Computed values

compound & symmetry & system & functional & remark & result & measured \\
\hline
ordered LuSi$_{0.5}$Ge$_{0.5}$ & Pmn2$_1$, No. 31 & - & DFT (LDA) & - & V/N 19.5 A^3/atom & - \\
InGaAlP$_3$ & Imm2, No. 44 & +3% (001) biaxial strain & DFT-PBEsol & without LO-TO splitting & top zone-centre optical mode 404 cm-1 & - \\
beta-InSe & P6$_3$/mmc, No. 194 & (0001) plane strained biaxially by -4.5%, remaining dimensions unchanged & r2SCAN+D3(BJ)-ATM & - & lowest zone-center optical phonon frequency (negative if imaginary) 19.66 cm-1 & - \\
Pb$_6$Se$_5$Te & P$\bar{6}$m2, No. 187 & - & DFT-r2SCAN & - & V/N 37.1 A^3/atom & - \\
ordered Ta$_{0.5}$Nb$_{0.5}$As$_{0.5}$P$_{0.5}$ & Imm2, No. 44 & -1% (001) biaxial strain & DFT-PBE & - & V/N 16.6 A^3/atom & - \\
SnSi$_5$C$_6$ & R3, No. 146 & (0001) plane strained biaxially by +1.6%, remaining dimensions unchanged & DFT-PBEsol & - & hole effective mass m$_h$* harmonically averaged over directions 0.592 m_e; strain energy 9.440 meV atom⁻¹; average in-plane stress (σ$_{xx}$ + σ$_{yy}$)/2 (tensile > 0) 8.264 GPa & - \\
NiHf2 & Fm-3m & - & DFT-PBEsol & - & volumetric mass density 11.99 g/cc; avg. NN distance r$_{NN}$ 2.654 Å; unit-cell parameter a 6.129 Å; mean distance d$_{avg}$ of the 4 nearest atoms from the Hf site 2.654 Å & - \\
Zn$_6$Te$_5$S & P31m, No. 157 & - & Stillinger-Weber (force field) & - & elastic stiffness coefficient c$_{44}$ 22.05 GPa; ν (Hill average) 0.332; longitudinal sound speed in the polycrystalline material 4.262 km s⁻¹; speed of sound (shear waves, polycrystal) 2.138 km s⁻¹; Debye temperature from elastic wave velocities 238.7 K & - \\
InGaSe$_3$ & R32, No. 155 & in the unit cell of InGaS$_3$ & MACE-MPA-0 (machine-learned potential) & - & G$_H$ 13.56 GPa; modulus of elasticity (Hill average) 39.33 GPa; elastic stiffness coefficient c$_{11}$ 169.8 GPa; elastic stiffness coefficient c$_{12}$ 133.1 GPa; elastic stiffness coefficient c$_{13}$ 107.5 GPa; elastic stiffness coefficient c$_{33}$ 166.0 GPa & - \\
Pb$_3$S$_2$Se & C2/m, No. 12 & - & HSE03 & - & computed VBM–CBM gap 0.80 eV & - \\
SnGeRhVTe6 & - & sheet, +2.4% biaxial strain in its plane & DFT-r2SCAN & doubtful & ionization potential 5.32 eV & - \\
cubic SrTiO3 & Pm-3m & - & DFT (LDA) & - & V/N 11.5 A^3/atom & volume = 11.85 Å³/atom (diffraction) \\
HfC & P6$_3$/mmc, No. 194 & in the unit cell of HfN & DFT-PBE & - & avg. NN distance r$_{NN}$ 2.303 Å; mean distance d$_{avg}$ of the 6 nearest atoms from the C site 2.303 Å & - \\
KBiVO4 & R-3 & - & PBE+U & - & magnetic moment per atom 0.00 μB/atom & - \\
TaNbO$_5$ & Pm, No. 6 & -1% (001) biaxial strain & DFT-PBEsol & - & strain energy 3.903 meV atom⁻¹; average in-plane stress (σ$_{xx}$ + σ$_{yy}$)/2 (tensile > 0) -4.064 GPa & - \\
InGaAlSb3 & P3m1 & - & r2SCAN+D3(BJ) & - & lowest zone-center optical phonon frequency (negative if imaginary) 26.08 cm-1 & - \\
MnTe & Fm$\bar{3}$m, No. 225 & - & DFT-PBEsol & not the ground state & spin polarisation near the Fermi level -35.64 %; largest atomic spin magnetic moment 3.874 Bohr magnetons & MnTe (NiAs type, P63/mmc): ordered moment = 5 μB (for Mn) \\
GeSiO4 & I41md & +1.5% uniaxial strain along [001] & GLLB-SC & - & computed VBM–CBM gap 5.09 eV & - \\
Li$_2$PdO$_2$ & Immm, No. 71 & - & rSCAN & - & computed VBM–CBM gap 1.56 eV & - \\
Fe9CoPt2 & P2/m & +3.6% shear strain between [001] and [010] & DFT-r2SCAN & - & magnetic moment per atom 2.35 μB/atom & - \\
Ti3SiSe8 & C2/m & - & SevenNet-0 (machine-learned potential) & - & G$_H$ 28.15 GPa; modulus of elasticity (Hill average) 68.20 GPa & - \\
Hf$_2$ZrSnO$_8$ & R3m, No. 160 & - & DFT-r2SCAN & - & hole effective mass m$_h$* harmonically averaged over directions 0.906 m_e & - \\
NaLiS2 & P3m1 & +1% biaxial strain in the (0001) plane & PBEsol+D3 & doubtful & hole effective mass m$_h$* harmonically averaged over directions 1.259 m_e & - \\
SiSn & P3m1 & at 4 GPa & DFT-r2SCAN & - & DOS within ~0.2 eV of E$_F$ 0.117 states/eV per atom & - \\
HfTiO4 & I-4m2 & +2.4% biaxial strain in the (001) plane & MACE-MPA-0 (machine-learned potential) & - & strain energy 12.28 meV atom⁻¹; average in-plane stress (σ$_{xx}$ + σ$_{yy}$)/2 (tensile > 0) 6.197 GPa & - \\
Cr2OSeBr2 & Pmm2 & - & rev-vdW-DF2 & - & magnetic moment per atom 1.00 μB/atom & - \\
Sb2GaP2As & Cm & - & PET-OMat-S (machine-learned potential) & - & G$_H$ 10.82 GPa; modulus of elasticity (Hill average) 27.26 GPa; ν (Hill average) 0.260; longitudinal sound speed in the polycrystalline material 2.793 km s⁻¹; speed of sound (shear waves, polycrystal) 1.591 km s⁻¹; Debye temperature from elastic wave velocities 171.1 K & - \\
RuCuAl$_2$ & Cmme, No. 67 & ε_[100] = -2.4%, uniaxial & vdW-DF-C09 & - & V/N 13.1 A^3/atom & - \\
ordered In$_{0.75}$Al$_{0.25}$As & Amm2, No. 38 & - & PBE+D3(BJ) & doubtful: it includes the strain energy of another functional's geometry & ΔH$_f$ -0.22 eV/atom & - \\
ScAsSe2Te & - & sheet & WC & doubtful & ionization potential 6.26 eV & - \\
Bi$_2$InSbTe$_6$ & - & 2D sheet & DFT-PBEsol & doubtful & ionization potential 5.30 eV & - \\
CoBC & P$\bar{6}$m2, No. 187 & - & DFT-PBE & - & unit-cell parameter a 2.736 Å; cell parameter along the c axis 3.587 Å; volumetric mass density 5.838 g/cc; avg. NN distance r$_{NN}$ 1.850 Å; shortest Co–X distance (X in the first shell) 2.390 Å; distance from Co to its farthest first-shell neighbor 2.390 Å & - \\